Simulation summary

* MgxZn1−xO (x = 0.754) (space group Fm-3m, no. 225), chemically disordered alloy: r²SCAN volume 9 Å^3/atom
* Zr3NbS8 (space group R-3m, no. 166): r2SCAN+rVV10 volume 22 Å^3/atom
* W(S1−xOx)2 (x = 0.128) (space group R3m, no. 160), chemically disordered alloy: r2SCAN+rVV10 volume 18 Å^3/atom
* AgVP2S6 (space group P2/c, no. 13): r2SCAN+rVV10 volume 20 Å^3/atom [experimental value: volume 20.47 Å³/atom (diffraction)]
* Ga7Se10 (space group R32, no. 155): r2SCAN+rVV10 volume 25 Å^3/atom
* Si0.627Ge0.373 (space group Fd-3m), random alloy: r²SCAN volume 21 Å^3/atom
* ZrCoAs (space group Pnma, no. 62): r²SCAN volume 15 Å^3/atom
* Ag2In2SiSe6 (space group Cc): r2SCAN+rVV10 volume 26 Å^3/atom
* Mo15S19 (space group P6_3/m, no. 176): r²SCAN volume 21 Å^3/atom [experimental value: volume 20.46 Å³/atom (diffraction)]
* SrNbxTi1−xO3 (x = 0.5) (space group Pm-3m, no. 221), chemically disordered alloy: r²SCAN volume 13 Å^3/atom
* SnS1−xTex (x = 0.75) (space group Pnma, no. 62), chemically disordered alloy: r2SCAN+rVV10 volume 31 Å^3/atom
* BaxCa1−xMoO4 (x = 0.35) (space group I4_1/a, no. 88), chemically disordered alloy: r²SCAN volume 14 Å^3/atom